Simulation summary

[HSE06] rhombohedral Sr2IrCu in #160: volume = 32 Å³ per atom
[optB88-vdW] tetragonal LaNiGa in #129: energy of formation = -0.5 eV per atom
[MS-B86bl] rhombohedral Hg5STe4 in #160: density of states within about 0.2 eV of the Fermi level = 0.058 states/eV per atom
[MVS] 4H-SnS2 in P63mc: calculated band gap = 2.0 eV [lab value: band gap 2.22 eV (4-layer polytype, optical absorption)]
[PBEsol+SOC] cubic PtCoSi in #216, at the lattice parameters of PtPdSi: net moment = 0.0 μB per atom
[HSE06] wolframite-type NiMoO4 in #13, (001)-plane biaxial strain: -3%, cell clamped out of plane (remark: not the ground state): largest spin moment on one atom = 1.716 μB, energy relative to the unstrained cell = 23.52 meV/atom, mean in-plane stress, positive in tension = -12.82 GPa [lab value: unstrained NiMoO4 (C2/m): ordered moment 1.45 μB (for Ni, 1.5 K, neutron powder diffraction)]
[r2SCAN] Ba2LaTaO6 in R-3, +2.4% uniaxial strain along [1-100] (remark: doubtful: the cells may differ in a second way, such as a distortion that only some of them made, so their differences needn't come from the stated change): calculated smallest direct gap = 4.217 eV
[PBEsol] monoclinic Mg6S5Te in #8: static permittivity = 7
[HSE03] Sr2AlAsO6 in Fm-3m, -1% uniaxial strain along [111]: calculated band gap = 3.1 eV
[HISS] cubic RhZnCu4 in #216: volume = 13 Å³ per atom
[HSE06] monoclinic Sr6AgN in #12: lowest optical phonon at the zone centre (negative if imaginary) = 45.45 cm⁻¹
[HSE06] tetragonal SrZn2GaGe in #107: calculated band gap = 0.0 eV